crystal, space group, case, theory, remark, result, lab value
trigonal Hf6CNO, P312, -, vdW-DF-cx, -, average DOS within approximately ±0.2 eV of the Fermi level 0.663 states/eV per atom, -
cubic MgRuPdIn, F-43m, under biaxial strain of -1.6% in the (111) plane, optB88-vdW, -, average DOS within approximately ±0.2 eV of the Fermi level 0.446 states/eV per atom; ⟨vF⟩ 5.254 10⁵ m/s; strain energy 6.989 meV atom⁻¹; ⟨σ∥⟩ (tension positive) -4.419 GPa, -
orthorhombic Au3Zn2Al, Cmmm, P = 2.5 GPa, r²SCAN+SOC, -, average DOS within approximately ±0.2 eV of the Fermi level 0.205 states/eV per atom, -
monoclinic In2TiH6, C2/m, -, LDA, -, average DOS within approximately ±0.2 eV of the Fermi level 0.307 states/eV per atom, -
gamma′-Ni3Al, -, under biaxial strain of +1.6% in the (001) plane, HSE06, -, average DOS within approximately ±0.2 eV of the Fermi level 0.230 states/eV per atom; spin polarisation in the vicinity of the Fermi level 18.88 %; maximum local spin moment 0.552 Bohr magnetons; strain energy 3.585 meV atom⁻¹; ⟨σ∥⟩ (tension positive) 2.958 GPa, "unstrained Ni3Al (cubic Cu3Au type (L1_2), Pm-3m): ordered moment = 0.075 μB (for Ni, magnetisation)"
rhombohedral LaCuPdIn, R3m, -, HSE06, -, average DOS within approximately ±0.2 eV of the Fermi level 0.634 states/eV per atom; ⟨vF⟩ 5.383 10⁵ m/s, -
tetragonal LaIr2Zn2B, P4/mmm, -, mBEEF, -, average DOS within approximately ±0.2 eV of the Fermi level 0.204 states/eV per atom, -
trigonal YLaAl2Si2, P-3m1, -, HSE06, -, average DOS within approximately ±0.2 eV of the Fermi level 0.172 states/eV per atom; VRH shear modulus G 62.17 GPa; E_Hill 149.5 GPa; elastic constant C11 193.8 GPa; elastic constant C12 60.35 GPa; elastic constant C13 47.04 GPa, -
trigonal Nb2Fe, P-3m1, P = 2.5 GPa, PBEsol, -, average DOS within approximately ±0.2 eV of the Fermi level 0.711 states/eV per atom, -
monoclinic Ta3Al2Si4, C2, -, HSE06, -, average DOS within approximately ±0.2 eV of the Fermi level 0.141 states/eV per atom, -
orthorhombic Cu2GeSTe2, Imm2, +1.5% [001] uniaxial strain, PBEsol, -, average DOS within approximately ±0.2 eV of the Fermi level 0.262 states/eV per atom; strain energy 0.520 meV atom⁻¹; applied uniaxial stress (σ > 0 for tension) 0.502 GPa, -
CaRh2GaSi, I4mm, at 10 GPa, r2SCAN, -, average DOS within approximately ±0.2 eV of the Fermi level 0.385 states/eV per atom, -
MoN, P63/mmc, -, r²SCAN+SOC, -, average DOS within approximately ±0.2 eV of the Fermi level 0.355 states/eV per atom, -
Ti2ZnPb, P4/mmm, on the lattice of Ti2ZnGa, HSEsol, -, average DOS within approximately ±0.2 eV of the Fermi level 0.414 states/eV per atom; ⟨vF⟩ 5.825 10⁵ m/s, -
HfTaZn, Fmmm, -, r2SCAN, -, "average DOS within approximately ±0.2 eV of the Fermi level 0.799 states/eV per atom; Drude ħω_p (rms average over x, y and z) 3.699 eV; product of resistivity and electron mean free path, averaged over directions 13.44 10⁻¹⁶ Ω m²", -
tetragonal La2PdZnAs2O2, P-4m2, under biaxial strain of +0.8% in the (110) plane, PBEsol, -, average DOS within approximately ±0.2 eV of the Fermi level 0.444 states/eV per atom; strain energy 0.972 meV atom⁻¹; ⟨σ∥⟩ (tension positive) 1.057 GPa, -
tetragonal FePd3, I4/mmm, -, OFR2, -, average DOS within approximately ±0.2 eV of the Fermi level 0.636 states/eV per atom; ⟨vF⟩ 3.234 10⁵ m/s; spin polarisation in the vicinity of the Fermi level -41.03 %; maximum local spin moment 3.306 Bohr magnetons, "FePd3 (ordered AuCu3 type, Pm-3m): ordered moment = 2.73 μB (for Fe)"
Ti3W5, Im-3m, -, optB86b-vdW, -, average DOS within approximately ±0.2 eV of the Fermi level 1.284 states/eV per atom, -
orthorhombic HfIrCu, Cmcm, under biaxial strain of -1.5% in the (010) plane, HSE06, -, average DOS within approximately ±0.2 eV of the Fermi level 0.437 states/eV per atom; strain energy 6.217 meV atom⁻¹; ⟨σ∥⟩ (tension positive) -4.256 GPa, -
hexagonal YZrNi4Al2, P-6m2, constrained to the ScZrNi4Al2 lattice, HSE12s+SOC, -, average DOS within approximately ±0.2 eV of the Fermi level 0.560 states/eV per atom, -
RuPtO4, Cmmm, +1.2% biaxial strain in the (001) plane, PBEsol, -, average DOS within approximately ±0.2 eV of the Fermi level 0.627 states/eV per atom; strain energy 3.580 meV atom⁻¹; ⟨σ∥⟩ (tension positive) 4.497 GPa, -
orthorhombic Co2Sn3Pb, Fmm2, P = 2 GPa, PBEsol, -, average DOS within approximately ±0.2 eV of the Fermi level 0.528 states/eV per atom, -
monoclinic Ti2NbV2Fe, C2/m, under biaxial strain of -3% in the (100) plane, r²SCAN+rVV10, "doubtful: the average over energy may be far from the value at the Fermi level itself, and can even change the other way", average DOS within approximately ±0.2 eV of the Fermi level 0.813 states/eV per atom, -
AuCd-type MoPt, -, +3.6% shear deformation between [010] and [001], r2SCAN, -, average DOS within approximately ±0.2 eV of the Fermi level 0.654 states/eV per atom; ⟨vF⟩ 4.026 10⁵ m/s; strain energy 8.248 meV atom⁻¹; shear stress 4.759 GPa, -